Calculated properties

KCoBr3 (space group P63/mmc) (spins alternating (0001) planes) was studied in DFT-r2SCAN, where its volume equals 29 Å³/atom. Within SevenNet-0 (machine-learned potential), C1 Ga3 Nb5 (space group P6_3/mcm, no. 193) is found to have a volume of 16 Å³/atom. V (space group Im-3m) was studied in MEAM (force field), where its volume equals 13 Å³/atom. When it is measured, the volume is 13.88 Å³/atom (diffraction). Within DFT-PBEsol, ordered Nb2.5Ta0.5W2 (space group P4/mmm, no. 123) is found to have a volume of 17 Å³/atom.